Computed values

Our DFT code (PBEsol) predicts that SiC: 4H-SiC with 2 Al and 3 C added, and 2 Si removed, in charge state −1, structure 5e2050 has an energy relative to the starting structure of 0.15 eV.
r2SCAN meta-GGA predicts that the (11-20) surface of Rh-In-Sn compound Rh3In6Sn (R-3m) (a different cut) has a surface energy of 1.0 J/m2.
VASP (PBE-TS) gives CHI(CN)2 a lattice energy of 83.2 kJ mol⁻¹ and a molar volume V/n of 81.6 cm³/mol.
DFT (PBE) predicts that Cu2ZrGeS4 (P3m1) has a crystal density of 4.61 g/cm³, an energy relative to competing phases of 124 meV atom⁻¹, a crystal binding energy relative to isolated atoms of 4.29 eV atom⁻¹ and a D(EF) of 0.47 per eV per atom.
r²SCAN+rVV10 predicts that Ra3BiBO3 (P63/mmc) has a V/N of 27 Å^3/atom.
the study of doping limits (r²SCAN, against HSE06's band edges) gives rock-salt AgBr (Fm-3m) an n-type Fermi-level limit below EC of 0.80 eV.
r2SCAN meta-GGA predicts that the (01-12) surface of barium yttrium oxide (Ba3Y4O9) (R3) has a surface energy of 0.9 J/m2.
DFT (PBE) predicts that Ba2GeSi (Pmmn) has a V/N of 33 Å^3/atom.
Our DFT code (PBEsol) predicts that Si: the Si(001) surface with 1 Ge, 1 O, 1 Si and 3 H added, structure 759d6f has an energy relative to the starting structure of -3.64 eV.
r2SCAN meta-GGA predicts that promethium palladium arsenide (PmPdAs) (P6_3/mmc) has a V/N of 21 Å^3/atom.
r2SCAN meta-GGA predicts that barium bismuth aluminum oxide (Ba3BiAlO3) (P2_1/m) has a V/N of 26 Å^3/atom.
r2SCAN meta-GGA gives barium europium fluoride (BaEuF4) (R-3m) an elongation ratio of the Wulff shape of 1.13, an equilibrium morphology flatness of 1, a proportion of the equilibrium particle surface occupied by the dominant facet type of 80 %, a weighted surface energy of the Wulff shape of 0.36 J/m2, a formation energy at a particle size of 5 nm of -4.065 eV atom⁻¹ and a sphericity Ψ of the equilibrium particle shape of 0.84.
r2SCAN meta-GGA predicts that γ-cuprous bromide (F-43m) has a V/N of 23 Å^3/atom. Experiment gives CuBr (F-43m) a volume of 23.03 Å³/atom (diffraction).
DFT (PBE) predicts that the La-Rh compound LaRh (Pm-3m) has a V/N of 23 Å^3/atom.
RPBE gives the (110) surface of BaCoN (Cmcm) a N adsorption energy (RPBE) of 0.28 eV.
Our DFT code (r²SCAN) gives GaAs with 50% GaP, doped with 10^18.25 cm⁻³ Zn, grown at 600 °C with anion share 0.57 and 10^−1 bar of hydrogen, annealed at 550 °C a log10 p (cm^-3) of 18.14, a log10 dopant solubility [cm^-3] of 20.07 and a supersaturation (μ − μ_sat) of -0.660 eV.
r²SCAN+rVV10 predicts that mercury uranium oxide (HgUO4) (Cmmm) has a crystal density of 9.21 g/cm³, an energy relative to competing phases of -2 meV atom⁻¹ and a crystal binding energy relative to isolated atoms of 5.34 eV atom⁻¹.
r²SCAN+rVV10 gives barium platinum phosphide (BaPtP) (P2_13) a magnetic moment per atom of 0.0 μB/atom.
r²SCAN+rVV10 gives MnICl (Pmmn) a V/N of 36 Å^3/atom.
PET-OMat, by classical dynamics predicts that LiCrGeO4 (Pmc2_1) (element: Li, temperature: 400, vacancies: 2) (remark: an upper limit) has a log10 of the Li tracer diffusion coefficient (or its upper bound) at 400 K with 2% Li vacancies, from MD with a universal interatomic potential of -5.86 cm²/s and a log10 partial ionic conductivity of lithium at 400 K with 2% of Li sites unoccupied (MD with a universal ML force field, value or upper bound) of -1.05 S/cm.
VASP (HSE06 on PBE+U geometries) gives C–Ge in Ga33In3N36 a level position in the gap, Et − E_VBM of 0.2242 eV, a hole capture barrier of 0.0115 eV, an Eem of 2.31 eV and a Cn,rad of 4.90 10⁻¹³ cm³/s.
VASP (PBE, half hole) predicts that the −1%-strained surface terminated by H2N–Si–CH2–Si(O)(O)–NH2 dimers has a N 1s XPS peak shift of 0.08 eV and a Si 2p binding energy shift of the right atom of 3.09 eV.
r2SCAN meta-GGA predicts that LaAsS (Pnma) has a formation enthalpy of -1.9 eV atom⁻¹.
DFT (PBE) gives the (0001) surface of Cs-Cu-Au compound CsCu3Au6 (P-31m) a vacuum work function of 1.4 eV.